DFT results

Crystal	Space group	System	Theory	Remark	Result	experimental value
Pt4TaS6Se4	P3m1, No. 156	-	vdW-DF-cx	-	density of electronic states g(E) within roughly 0.4 eV on either side of the Fermi level 0.211 states/eV per atom	-
YZrTiNi9	R3m	+2% biaxial strain in the (0001) plane	HSE06	-	density of electronic states g(E) within roughly 0.4 eV on either side of the Fermi level 0.644 states/eV per atom; E_strained − E_unstrained 9.556 meV/atom; average in-plane stress (tensile positive) 5.658 GPa	-
cobalt aluminum indium oxide Co2AlInO8	P-1, No. 2	spins alternating (010) planes	GGA-PBEsol	-	density of electronic states g(E) within roughly 0.4 eV on either side of the Fermi level 0.688 states/eV per atom; spin polarization near the Fermi level 3.58 %; highest spin moment of any atom 0.962 μB; total energy with respect to the ferromagnetically initialised solution 89.06 meV per Co atom	-
D019 Fe3Ge	-	spins up-down-up-down	r²SCAN	-	density of electronic states g(E) within roughly 0.4 eV on either side of the Fermi level 0.812 states/eV per atom; highest spin moment of any atom 2.562 μB	Fe3Ge (hexagonal kagome, Mn3Sn type, P63/mmc): ordered moment = 2 μB (for Fe)
intermetallic MnPt2	I4_1/amd, No. 141	-	OFR2	-	density of electronic states g(E) within roughly 0.4 eV on either side of the Fermi level 0.596 states/eV per atom; highest spin moment of any atom 3.783 μB	-
intermetallic MoCoPt2	Pmm2, No. 25	spins 90° spiral	AM05	-	density of electronic states g(E) within roughly 0.4 eV on either side of the Fermi level 1.058 states/eV per atom; highest spin moment of any atom 1.586 μB; energy relative to the state initialized with parallel spins 18.32 meV per Co atom	-
Ag6BiAsO8	R3	-	revTPSS	-	density of electronic states g(E) within roughly 0.4 eV on either side of the Fermi level 0.420 states/eV per atom	-
Ta2NbW5	Fmmm	-	WC	-	density of electronic states g(E) within roughly 0.4 eV on either side of the Fermi level 0.534 states/eV per atom	-
intermetallic SrCaNi8Sn4	I422, No. 97	+0.8% biaxial strain in the (110) plane	MS-B86bl	-	density of electronic states g(E) within roughly 0.4 eV on either side of the Fermi level 0.722 states/eV per atom	-
uranium palladium antimonide UPdSb2	P4/nmm, No. 129	+3% biaxial strain in the (001) plane	LDA	-	density of electronic states g(E) within roughly 0.4 eV on either side of the Fermi level 1.928 states/eV per atom; highest spin moment of any atom 1.800 μB	-
tungsten molybdenum silicide WMo4Si3	I4/mcm, No. 140	+2.25% shear strain between [100] and [001]	r²SCAN	-	density of electronic states g(E) within roughly 0.4 eV on either side of the Fermi level 0.615 states/eV per atom; E_strained − E_unstrained 2.499 meV/atom; shear stress σs 2.497 GPa	-
intermetallic Co8Mn3AlGa4	Pm-3m, No. 221	-	HSE06	-	density of electronic states g(E) within roughly 0.4 eV on either side of the Fermi level 0.498 states/eV per atom; spin polarization near the Fermi level -44.73 %; highest spin moment of any atom 3.567 μB	-
MoSeTe	Pm	-1.5% biaxial strain in the (001) plane, other dimensions held	optB88-vdW	-	density of electronic states g(E) within roughly 0.4 eV on either side of the Fermi level 0.316 states/eV per atom	-
titanium nickel fluoride Ti2NiF9	P-3m1, No. 164	-	HSE12	-	density of electronic states g(E) within roughly 0.4 eV on either side of the Fermi level 0.113 states/eV per atom; spin polarization near the Fermi level 100 %; highest spin moment of any atom 1.833 μB	-
tantalum niobium cobalt phosphide TaNb3Co4P4	Pm, No. 6	-	HSE06	-	density of electronic states g(E) within roughly 0.4 eV on either side of the Fermi level 0.454 states/eV per atom	-
ZnS2C2Te6F6	R-3, No. 148	-	rev-vdW-DF2	-	density of electronic states g(E) within roughly 0.4 eV on either side of the Fermi level 0.269 states/eV per atom	-
NbSTe	Cm, No. 8	at 1.5 GPa	rev-vdW-DF2	doubtful: the average over energy may be far from the value at the Fermi level itself, and can even change the other way	density of electronic states g(E) within roughly 0.4 eV on either side of the Fermi level 0.701 states/eV per atom	-
intermetallic Re3Al5	Cmmm, No. 65	-	r²SCAN	-	density of electronic states g(E) within roughly 0.4 eV on either side of the Fermi level 0.716 states/eV per atom	-
Co3AsO8	R-3m, No. 166	at 10 GPa	GGA-PBEsol	-	density of electronic states g(E) within roughly 0.4 eV on either side of the Fermi level 0.693 states/eV per atom; spin polarization near the Fermi level -63.53 %; highest spin moment of any atom 0.499 μB	-
intermetallic TaPb2	Fddd, No. 70	+3% uniaxial strain along [010], other dimensions held	r²SCAN	-	density of electronic states g(E) within roughly 0.4 eV on either side of the Fermi level 0.537 states/eV per atom; E_strained − E_unstrained 10.86 meV/atom; uniaxial tensile stress (negative in compression) 4.476 GPa	-
Au7AgCuSn3	Imm2	-	HISS	-	density of electronic states g(E) within roughly 0.4 eV on either side of the Fermi level 0.261 states/eV per atom	-
intermetallic HfCo8	I4/mmm, No. 139	spins ferromagnetic	GGA-PBEsol	-	density of electronic states g(E) within roughly 0.4 eV on either side of the Fermi level 1.107 states/eV per atom; spin polarization near the Fermi level -57.39 %; highest spin moment of any atom 1.394 μB	-
titanium vanadium molybdenum selenide Ti2VMoSe8	Cm, No. 8	-	r²SCAN+rVV10	-	density of electronic states g(E) within roughly 0.4 eV on either side of the Fermi level 0.460 states/eV per atom; spin polarization near the Fermi level 27.69 %; highest spin moment of any atom 1.087 μB	-
ruthenium cobalt nickel germanide RuCo3Ni4Ge4	P3m1, No. 156	-	r²SCAN	-	density of electronic states g(E) within roughly 0.4 eV on either side of the Fermi level 0.651 states/eV per atom; spin polarization near the Fermi level -22.64 %; highest spin moment of any atom 1.293 μB	-
hafnium cobalt nickel germanide Hf4CoNi3Ge4	I-42m, No. 121	+1% biaxial strain in the (001) plane	GAM	-	density of electronic states g(E) within roughly 0.4 eV on either side of the Fermi level 0.634 states/eV per atom	-
intermetallic Ta3FeCo7Sn	R3m, No. 160	-	optB88-vdW+SOC	-	density of electronic states g(E) within roughly 0.4 eV on either side of the Fermi level 1.282 states/eV per atom; highest spin moment of any atom 1.499 μB; max. abs. orbital moment on a single atom 0.105 μB	-
intermetallic IrMn	P4/mmm, No. 123	-	WC	-	density of electronic states g(E) within roughly 0.4 eV on either side of the Fermi level 0.972 states/eV per atom; highest spin moment of any atom 1.953 μB	-
Cd2SnSTe2	C2/m, No. 12	-	GGA-PBEsol	-	density of electronic states g(E) within roughly 0.4 eV on either side of the Fermi level 0.182 states/eV per atom	-
intermetallic In7Pb5	Pmm2, No. 25	+2.25% biaxial strain in the (001) plane, other dimensions held	r²SCAN	-	density of electronic states g(E) within roughly 0.4 eV on either side of the Fermi level 0.466 states/eV per atom; average in-plane stress (tensile positive) 1.845 GPa	-
InGa3Al4N2As6	Cm	on the lattice of InGa3Al4N2P6	r²SCAN	-	density of electronic states g(E) within roughly 0.4 eV on either side of the Fermi level 0.063 states/eV per atom	-
Sc2Y3SiTe5	C2/m, No. 12	+1.6% biaxial strain in the (010) plane	BLYP	-	density of electronic states g(E) within roughly 0.4 eV on either side of the Fermi level 0.355 states/eV per atom	-
PtMn	P4/mmm	+2% biaxial strain in the (100) plane	GGA-PBEsol	doubtful: the run may have ended in a false, metastable or unconverged electronic or spin state	density of electronic states g(E) within roughly 0.4 eV on either side of the Fermi level 0.613 states/eV per atom	-